First-principles data

MACE-MPA-0 (machine-learned potential) run on L12 Pt3Ag in Pm-3m (remark: without LO-TO splitting) finished: highest-frequency Γ mode without LO–TO splitting = 177 cm-1
PBE run on zinc-blende AlAs in F-43m, +4.5% uniaxial strain along [001], other dimensions held (remark: without LO-TO splitting) finished: highest-frequency Γ mode without LO–TO splitting = 330 cm-1 [experiment: unstrained AlAs (zinc blende, F-43m): highest zone-centre phonon = 363 cm⁻¹ (Raman)]
PBEsol run on cubic diamond (C), at 5 GPa (remark: without LO-TO splitting) finished: highest-frequency Γ mode without LO–TO splitting = 1324 cm-1 [experiment: C (diamond, Fd-3m) at ambient pressure: highest zone-centre phonon = 1332 cm⁻¹ (single crystal, Raman)]
PBEsol run on B2 IrAl in Pm-3m (remark: without LO-TO splitting) finished: highest-frequency Γ mode without LO–TO splitting = 293 cm-1
PET-MAD-S 1.6 (machine-learned potential) run on hexagonal HgGaO₂ in P6₃/mmc (remark: without LO-TO splitting) finished: highest-frequency Γ mode without LO–TO splitting = 593 cm-1
PBEsol run on rhombohedral ordered Sc₀.₅Al₀.₅N in R-3m, under +3.38% shear between [0001] and [11-20] (remark: without LO-TO splitting) finished: highest-frequency Γ mode without LO–TO splitting = 686 cm-1
PBEsol run on trigonal CaMg₂Bi₂ in P-3m1 (remark: without LO-TO splitting) finished: highest-frequency Γ mode without LO–TO splitting = 233 cm-1
PBEsol run on hexagonal La₂O₂S (remark: without LO-TO splitting) finished: highest-frequency Γ mode without LO–TO splitting = 404 cm-1
PBEsol run on tetragonal Sr₂ZnN₂ in I4/mmm (remark: without LO-TO splitting) finished: highest-frequency Γ mode without LO–TO splitting = 663 cm-1
PBEsol run on rock-salt CaSe, biaxial ε_∥ = -1%, (001) plane (remark: without LO-TO splitting) finished: highest-frequency Γ mode without LO–TO splitting = 195 cm-1 [experiment: unstrained CaSe (Fm-3m): highest zone-centre phonon = 168 cm⁻¹ (single crystal, infrared reflection)]
PET-OMAD-S (machine-learned potential) run on tetragonal CaNi₂P₂ in I4/mmm (remark: without LO-TO splitting) finished: highest-frequency Γ mode without LO–TO splitting = 373 cm-1
PET-OMat-S (machine-learned potential) run on tetragonal Ba₂CaN₂ in I4/mmm (remark: without LO-TO splitting) finished: highest-frequency Γ mode without LO–TO splitting = 437 cm-1
PET-OMat-S (machine-learned potential) run on alpha-Li₂O (remark: without LO-TO splitting) finished: highest-frequency Γ mode without LO–TO splitting = 525 cm-1 [experiment: highest zone-centre phonon = 520 cm⁻¹ (antifluorite, powder, Raman spectroscopy)]
MACE-MPA-0 (machine-learned potential) run on hexagonal MoAl₂ in P6/mmm (remark: without LO-TO splitting) finished: highest-frequency Γ mode without LO–TO splitting = 376 cm-1
CHGNet 0.3.0 (machine-learned potential) run on hcp Ag, under uniaxial strain of +3% in the [1-100] direction (remark: without LO-TO splitting) finished: highest-frequency Γ mode without LO–TO splitting = 124 cm-1
PBEsol run on rock-salt PbSe in Fm-3m (remark: without LO-TO splitting) finished: highest-frequency Γ mode without LO–TO splitting = 53 cm-1 [experiment: zone-centre TO phonon = 5.4 meV (far-infrared reflection)]